Simulation summary

Compound & Space group & Case & Method & Remark & Result & measured \\
\hline
NaSc2AsO6 & R3 & - & SevenNet-0 (machine-learned potential) & - & enthalpy of formation -2.51 eV atom⁻¹ & - \\
PtPd$_{2}$NiGe$_{4}$ & Pm, no. 6 & - & SOGGA & - & mean density of states in a window of roughly ±0.2 eV centred on E$_{F}$ 0.281 states/eV per atom & - \\
BiNbO$_{4}$ & C2/c, no. 15 & - & PBEsol & - & mean atomic volume 13.0 A^3/atom & BiNbO4 (P-1): volume = 13.55 Å³/atom (diffraction) \\
BaSrO4 & C2/m & at 12 GPa & sX-LDA & - & theoretical energy gap 4.02 eV & - \\
C$_{2}$H$_{3}$AuClN & P2$_{1}$/m, no. 11 & at 2 GPa & r²SCAN+D3(BJ) & without LO-TO splitting & highest-frequency Γ mode without LO–TO splitting 3129 cm-1 & - \\
ThCr2Si2-type BaPd$_{2}$As$_{2}$ & I4/mmm, no. 139 & at 3 GPa & OFR2 & - & mean density of states in a window of roughly ±0.2 eV centred on E$_{F}$ 0.429 states/eV per atom & - \\
Ba$_{2}$BiSbO$_{6}$ & R-3, no. 148 & (0001) biaxial strain, ε$_{∥}$ = +1%, ε$_{⊥}$ = 0 & PBEsol & - & median photon energy of the optical transitions 6.463 eV; strain energy per atom 2.560 meV per atom; mean biaxial stress (tension positive) 2.937 GPa & - \\
orthorhombic PdSi & - & - & PET-OMat-S (machine-learned potential) & - & mean atomic volume 15.1 A^3/atom & volume = 14.65 Å³/atom (diffraction) \\
GdLa$_{2}$O$_{4}$Cl & P4/mmm, no. 123 & - & HSE12s & - & magnetic moment 0.88 Bohr magnetons per atom & - \\
Fe5Pt3 & I4/mmm & - & SCAN+rVV10 & - & mean density of states in a window of roughly ±0.2 eV centred on E$_{F}$ 0.796 states/eV per atom; spin polarisation of the electronic states near the Fermi level -65.51 %; highest spin magnetic moment among all atomic sites 3.153 Bohr magnetons & - \\
MnNiAl$_{2}$ & P4/mmm, no. 123 & - & r²SCAN+rVV10 & - & mean atomic volume 12.6 A^3/atom & - \\
K$_{4}$IrS$_{4}$ & C2/m, no. 12 & - & PBEsol & not the ground state & lowest zone-center optical phonon frequency (negative if imaginary) 61.76 cm-1 & - \\